DFT results

Formula & Symmetry & System & Theory & Remark & Result & experimental value \\
\hline
ordered Hf₀.₂₅Zr₀.₇₅S₂ & P-43m, no. 215 & - & PBEsol & - & ρ 4.921 g/cm3; average nearest-neighbor distance 2.520 Å; length of lattice vector a 6.207 Å; average S-site bond length (2 nearest neighbors) 2.595 Å & - \\
Mn₃AgN & P-4m2, no. 115 & - & PBE & - & length of lattice vector a 4.005 Å; cell length c 3.880 Å; ρ 7.648 g/cm3; average nearest-neighbor distance 2.125 Å; shortest Mn–neighbor distance in the first coordination shell 1.940 Å; maximum distance from Mn to its first-shell neighbors 2.004 Å & - \\
Nb2MoWFe8 & P3m1 & - & PBEsol & doubtful & magnetization M 0.25 Bohr magnetons per atom & - \\
KLaSn₂O₆ & I-42m, no. 121 & - & HSE06@PBE & - & theoretical Eg^dir 3.367 eV & - \\
tetragonal LiH₂N & - & under biaxial strain of -3% in the (110) plane & PBEsol & - & total energy per atom referenced to zero strain 2.818 meV atom⁻¹; mean in-plane stress (negative in compression) -2.014 GPa & - \\
Na2NI & P-6m2 & - & PET-MAD-S 1.6 (machine-learned potential) & - & elastic tensor component C11 5.34 GPa; elastic tensor component C12 32.28 GPa; elastic tensor component C13 5.19 GPa; elastic tensor component C33 32.73 GPa; elastic tensor component C44 5.05 GPa & - \\
BC8 C & - & - & rSCAN & - & theoretical Eg^dir 2.542 eV & C (diamond, Fd-3m): smallest direct gap = 7.02 eV (single crystal, 295 K, type IIb, optical) \\
AsNbSe₄ & - & two-dimensional structure & HSE06 & doubtful & work function φ 5.33 eV & - \\
EuPbSeTe & R3m, no. 160 & - & PBEsol & - & magnetization M 1.75 Bohr magnetons per atom & - \\
Nb3MoO8 & C222 & -0.75% uniaxial strain along [001] & PBEsol & - & volume per atom 11.4 Å3/atom & - \\
CdAlGaS₄ & I-4, no. 82 & ε_biax = -3% in the (110) plane, all other strains zero & rev-vdW-DF2 & - & harmonic mean of the directional hole effective masses 0.456 mₑ; total energy per atom referenced to zero strain 12.96 meV atom⁻¹; mean in-plane stress (negative in compression) -3.453 GPa & - \\
Ge3Si3N8 & R3 & - & PBE+D3 & - & theoretical Eg^dir 2.937 eV & - \\
In2SeS & Pm & -3% uniaxial strain along [100] & PBE+D3(BJ) & doubtful & mean clamped-ion dielectric constant 7.746; long-wavelength index of refraction (isotropic average) 2.783 & - \\
LaGdO₂Te & P3m1, no. 156 & - & MACE-MPA-0 (machine-learned potential) & - & ΔEf -3.01 eV per atom & - \\
SrZnSn₂O₆ & P4/mmm, no. 123 & - & HSE06@PBE & - & theoretical Eg^dir 2.570 eV & - \\
rock-salt GaN & Fm-3m & - & PBE+D3(BJ) & - & ρ 7.301 g/cm3; average nearest-neighbor distance 2.120 Å; length of lattice vector a 4.239 Å; minimum distance from Ga to any other atom 2.120 Å & GaN (P63mc): density = 6.1 g/cm³ (298 K) \\
Li₂AsPS₆ & Cm, no. 8 & under biaxial strain of +2% in the (100) plane & PET-OMat-S+D3(BJ) (machine-learned potential) & - & total energy per atom referenced to zero strain 2.121 meV atom⁻¹; mean in-plane stress (negative in compression) 0.849 GPa & - \\
CsCl-type RuAl & - & under biaxial strain of +1.2% in the (001) plane & PBEsol & - & lowest optical-branch frequency at the BZ center (negative for an imaginary mode) 311.3 cm-1 & - \\
NiTi austenite & - & - & PBE & - & density of electronic states g(E) within roughly 0.2 eV on either side of the Fermi level 1.415 states/eV per atom; mean carrier speed at the Fermi energy 3.336 10⁵ m/s & - \\
ordered HgS₀.₅Se₀.₅ & P-4m2, no. 115 & at the lattice parameters of Cd₂SSe & SevenNet-0 (machine-learned potential) & - & compression modulus 52 GPa & - \\
TiZrTaSe₆ & - & two-dimensional structure & PBE & - & work function φ 5.07 eV & - \\
Sc₄InAlN₆ & Cm, no. 8 & sheared by +3.6% between the [100] and [010] axes & PET-OMAD-S (machine-learned potential) & - & total energy per atom referenced to zero strain 4.796 meV atom⁻¹; τ_shear 3.928 GPa & - \\
Li2NbOsO6 & R3 & - & PBE & - & volume per atom 10.6 Å3/atom & - \\
Mg3Cd3SeTe5 & P3m1 & +3.6% biaxial strain in the (10-10) plane, other dimensions held & r²SCAN & - & theoretical band gap 0.97 eV & - \\
BaIn₄Si₃ & P4/mmm, no. 123 & - & PET-MAD-S 1.6 (machine-learned potential) & doubtful: it relaxed to a cell whose proportions differ from the given one's by over 8%; without LO-TO splitting & highest phonon wavenumber at q = 0 (without LO–TO splitting) 293 cm-1 & - \\
Li2TaNbO6 & C2/m & -2.4% uniaxial strain along [100] & PET-OMat-S (machine-learned potential) & - & volume per atom 12.5 Å3/atom & - \\
Cd4SSe3 & P4/mmm & - & r²SCAN & doubtful: the gap is so narrow that the bands may be crossed or inverted & theoretical band gap 0.03 eV & - \\
MgZnNBr & R3m & - & HSE06@PBE & - & theoretical band gap 2.43 eV & - \\
AlB2-type NbB2 & P6/mmm & - & PBE & - & ΔEf -0.75 eV per atom & formation enthalpy = -247 kJ/mol, or -0.854 eV/atom (298 K, oxygen bomb calorimetry) \\
AlVAs₂Br₂ & I-4m2, no. 119 & ε_biax = +3% in the (001) plane, all other strains zero & r²SCAN & doubtful & density of electronic states g(E) within roughly 0.2 eV on either side of the Fermi level 1.117 states/eV per atom & - \\
fcc Cu & - & [110] axis strained uniaxially by +1.6% & PET-OMat-S (machine-learned potential) & - & total energy per atom referenced to zero strain 1.162 meV atom⁻¹; uniaxial normal stress (compression negative) 1.865 GPa & - \\
ordered SnS₁.₂₅Se₀.₇₅ & P3m1, no. 156 & - & PET-MAD-S 1.6+D3(BJ) (machine-learned potential) & - & volume per atom 24.1 Å3/atom & - \\